Na3BS3 (Cc) by DFT (PBE) -> net magnetization 0.00 μ_B/atom
Au4 Ga4 K1 (I422, #97) by DFT (r2SCAN) -> density 9.58 g/cm^3, energy relative to the most stable decomposition products -25 meV per atom, E_coh per atom 3.22 eV per atom, DOS at the Fermi level 0.16 per eV per atom
CoBe3 (P3m1) by DFT (r2SCAN) -> heat of formation -0.18 eV per atom
B12 Be2 Mg5 (P6/mmm, #191) by DFT (PBE) -> average volume per atom 9.3 Å³ per atom
Br3 Cl3 Re1 V1 (P3, #143) by r2SCAN+U -> heat of formation -0.95 eV per atom
Al6 Co1 Eu2 (Fm3̄m, #225) by DFT (PBE) -> density 5.09 g/cm^3, E_coh per atom 3.67 eV per atom, DOS at the Fermi level 0.63 per eV per atom
C2 Co1 N2 Rb1 (Amm2, #38) by DFT (r2SCAN) -> calculated direct gap E_g^dir 0.21 eV
Ca1 O6 Ta2 (R32, #155) by DFT (r2SCAN) -> net magnetization 0.00 μ_B/atom
Mn1 Na1 O2 (Cmcm, #63) by r2SCAN+rVV10 -> density 3.62 g/cm^3, E_coh per atom 4.56 eV per atom; vs experimental value: Mn1 Na1 O2 (β, Pmmn): density = 4.2 g/cm³
CoRuMoO6 (P42nm) by r2SCAN+rVV10 -> density 6.56 g/cm^3, E_coh per atom 5.51 eV per atom, DOS at the Fermi level 0.041 per eV per atom
In1 Nd1 Te2 (R3̄m, #166) by r2SCAN+rVV10 -> heat of formation -1.16 eV per atom
Na1 S2 Y1 (R3̄m, #166) by r2SCAN+rVV10 -> average volume per atom 22.3 Å³ per atom; vs experimental value: volume = 22.49 Å³/atom (302 K, diffraction)
Fe1 Se2 Tl1 (C2/m, #12) by DFT (r2SCAN) -> net magnetization 0.00 μ_B/atom
Cl6 Os1 Rb1 (R3̄, #148) by r2SCANh -> average volume per atom 27.4 Å³ per atom
Sr2PtN2 (I4/mmm) by DFT (r2SCAN) -> largest local moment 0.52 Bohr magnetons, magnetization 0.00 T, ferromagnetic stabilization energy relative to the lowest competing magnetic order -82 meV per magnetic atom
Ag2 Bi1 Sb1 Se4 (Imma, #74) by hybrid DFT (HSE06) -> calculated energy band gap 0.66 eV
DyPdSn2 (Cmcm) by DFT (PBE) -> heat of formation -0.68 eV per atom
Li1 O3 Ru1 (R3c, #161) by DFT (r2SCAN) -> density 5.39 g/cm^3, energy relative to the most stable decomposition products -13 meV per atom, E_coh per atom 4.75 eV per atom
Cu1 S2 Sc1 (P3m1, #156) by r2SCAN+rVV10 -> density 4.00 g/cm^3, energy relative to the most stable decomposition products -30 meV per atom, E_coh per atom 5.13 eV per atom
Ag2 F5 (C2/m, #12) by DFT (r2SCAN) -> ΔE for F₂ release 1.58 eV per molecule, weight fraction released as F₂ in the first step 6.1 %
F6 K3 Ni1 (C2/m, #12) by r2SCAN+U -> density 3.05 g/cm^3, energy relative to the most stable decomposition products 6 meV per atom
FeCl3 (R-3c) by r2SCAN+U+rVV10 -> density 3.19 g/cm^3, energy relative to the most stable decomposition products 67 meV per atom; vs experimental value: FeCl3 (R-3): density = 2.898 g/cm³ (298 K)
Bi3 Hg1 Mg2 Rb3 (Cmme, #67) by r2SCAN+rVV10 -> DOS at the Fermi level 0.00 per eV per atom
MgAl7P7Te (Pmc21) by DFT (r2SCAN) -> average volume per atom 21.9 Å³ per atom
Ge1 Nb1 Pt1 (Pnma, #62) by DFT (r2SCAN) -> density 12.45 g/cm^3, energy relative to the most stable decomposition products -9 meV per atom, E_coh per atom 5.91 eV per atom, DOS at the Fermi level 0.53 per eV per atom
Cl1 H1 O1 (P2₁2₁2₁, #19) by hybrid DFT (HSE06) -> calculated direct gap E_g^dir 4.43 eV
ordered Sr₀.₂Ca₀.₈Se (I4/mmm, #139) by vdW-DF-cx -> heat of formation -2.10 eV per atom
La4SbSe2S (I4/mmm) by DFT (PBE) -> density 6.11 g/cm^3, energy relative to the most stable decomposition products 31 meV per atom, E_coh per atom 5.32 eV per atom, DOS at the Fermi level 0.58 per eV per atom
Ca(ClO4)2 (I-4m2) by r2SCAN+rVV10 -> average volume per atom 13.3 Å³ per atom; vs experimental value: Ca(ClO4)2 (Pbca): volume = 13.46 Å³/atom (295 K, diffraction)
Mo2RuB2 (Pnnm) by DFT (r2SCAN) -> average volume per atom 11.0 Å³ per atom
Fe1 K1 O2 (Ima2, #46) by r2SCAN+U -> heat of formation -1.78 eV per atom; vs experimental value: Fe1 K1 O2 (Pbca): formation enthalpy = -691 kJ/mol (298 K, thermochemical tables)
EuRhIn2 (Cmcm) by DFT (r2SCAN) -> shear modulus of elasticity 25 GPa, elastic modulus 68 GPa